First-principles data

DFT (PBEsol) gives Ga3As2Sb (space group P3m1) a shear modulus (Hill average) of 36.37 GPa, a Young's modulus (Hill average) of 91.13 GPa, an elastic constant C11 of 113.8 GPa, an elastic constant C12 of 38.27 GPa, an elastic constant C13 of 30.34 GPa and an elastic constant C33 of 127.7 GPa.
r2SCAN meta-GGA gives natrite (soda ash) (+1.5% biaxial strain in the (001) plane) (remark: without LO-TO splitting) a highest zone-center phonon of 1446 cm⁻¹. Measurements on Na2CO3 (C2/m) find a highest zone-centre phonon of 1425 cm⁻¹ (film, 80 K, infrared absorption).
PET-OMAD-S (machine-learned potential) gives intermetallic MoRe (space group Cmm2) (at 3 GPa) a volume of 14.8 Å³ per atom.
DFT (PBEsol) gives Au8O3S (space group P-42m) (-1.6% biaxial strain in the (001) plane) a volume of 18.6 Å³ per atom.
PBE0 predicts that SnSi4C5 (space group I-4m2) (-1.5% biaxial strain in the (001) plane) has a theoretical band gap of 2.50 eV.
GFN1-xTB (tight binding) gives WTiSSe3 (space group P3m1) (remark: without LO-TO splitting) a highest zone-center phonon of 333 cm⁻¹.
TPSS predicts that GeSi3C3Sn (space group Pmm2) (+1.5% uniaxial strain along [100]) has a theoretical band gap of 0.00 eV.
DFT (PBE) gives iron gallium boride (Fe2GaB2) (space group P6_3/mmc) a volume of 9.8 Å³ per atom.
BLYP gives intermetallic NiFe (space group P4/mmm) a density of states within about 0.2 eV of the Fermi level of 1.061 states/eV per atom, a spin polarisation near the Fermi level of -52.70 % and a largest spin moment on one atom of 2.410 μB. Measurements on Fe0.5Ni0.5 (alloy, Fm-3m) find an ordered moment of 2.6 μB (for Fe, neutron diffraction and magnetometry).
DFT-LDA gives copper indium hafnium oxide (CuInHf2O6) (space group P4/mmm) (remark: doubtful: it includes the strain energy of another functional's geometry) a formation energy of -2.32 eV per atom.
PET-MAD-S 1.6 (machine-learned potential) predicts that silver gallium ditelluride (space group I-42d) has a bulk modulus of 45 GPa. In the lab, it shows a bulk modulus of 41.2 GPa (by x-ray diffraction under pressure, on a powder).
DFT-LDA predicts that tungsten ruthenium oxide (WRuO4) (space group Cmmm) (remark: doubtful: it includes the strain energy of another functional's geometry) has a formation energy of -1.92 eV per atom.
GLLB-SC gives GeSi2N4 (space group R3m) (at 7.5 GPa) a theoretical band gap of 4.75 eV.
DFT-LDA gives Ge5C3 (space group P-43m) (remark: without LO-TO splitting) a highest zone-center phonon of 627 cm⁻¹.
DFT (PBE) gives BaSrHf2O6 (space group P4/mmm) (+2% biaxial strain in the (001) plane, other dimensions held) a theoretical smallest direct gap of 3.777 eV.
PBE+D3(BJ) predicts that tantalum molybdenum sulfide (TaMo3S8) (space group Pmm2) (-1.6% uniaxial strain along [001]) has a density of states within about 0.4 eV of the Fermi level of 0.233 states/eV per atom, an energy relative to the unstrained cell of 3.212 meV/atom and a uniaxial stress, positive in tension of -3.519 GPa.
rev-vdW-DF2 gives germanium(II) sulfide (space group Cmcm) an energy relative to the Pnma structure of 39.99 meV/atom.
SevenNet-l3i5 (machine-learned potential) gives tin monocarbide (space group Fm-3m) a formation energy of 1.23 eV per atom.
r²SCAN+rVV10 gives Pb2SiGeN4 (space group P3m1) (+1% biaxial strain in the (0001) plane) a theoretical band gap of 1.11 eV.
PBE+D3(BJ) predicts that Ti2Se2STe (space group P3m1) (at 4 GPa) has a volume of 19.9 Å³ per atom.
revPBE predicts that anhydrite (calcium sulphate) (space group Cmcm) has an electron effective mass of 0.55 electron masses.
MACE-MPA-0 (machine-learned potential) gives bismuth iron aluminum oxide (Bi2FeAlO6) (space group P4/mmm) an elastic constant C44 of 96.88 GPa, a Poisson's ratio (Hill average) of 0.230, a longitudinal speed of sound in a polycrystal of 5.434 km/s, a transverse speed of sound in a polycrystal of 3.218 km/s and an elastic Debye temperature of 469.0 K.
DFT (PBEsol) gives intermetallic Ni3Cu3Sn2 (space group R3m) (at 20 GPa) a volume of 11.9 Å³ per atom.
MACE-MPA-0+D3(BJ) (machine-learned potential) gives BiSb3Te6 (space group R3m) a volume of 32.1 Å³ per atom.